How well do first-principles methods describe In4(P2S6)3 (P21/c)?

### Density
| source | value | notes |
|---|---|---|
| r²SCAN+rVV10 | 3.23 g/cm³ | calculated |
| measured | 3.24 g/cm³ | low-temperature monoclinic, single crystal |

### Volume
| source | value | notes |
|---|---|---|
| LDA | 21.13 Å³/atom | calculated |
| HSE06+D3 | 21.39 Å³/atom | calculated |
| PBE+D3 | 22.08 Å³/atom | calculated |
| vdW-DF-cx | 22.18 Å³/atom | calculated |
| optB88-vdW | 22.91 Å³/atom | calculated |
| vdW-DF2 | 25.14 Å³/atom | calculated |
| PBEsol | 22.7 Å³/atom | calculated |
| HSEsol | 22.82 Å³/atom | calculated |
| r2SCAN | 23.67 Å³/atom | calculated |
| SCAN | 23.24 Å³/atom | calculated |
| rev-vdW-DF2 | 22.53 Å³/atom | calculated |
| HSE06 | 25.45 Å³/atom | calculated |
| PBE0 | 25.44 Å³/atom | calculated |
| PBE | 26.49 Å³/atom | calculated |
| measured | 22.39 Å³/atom | diffraction |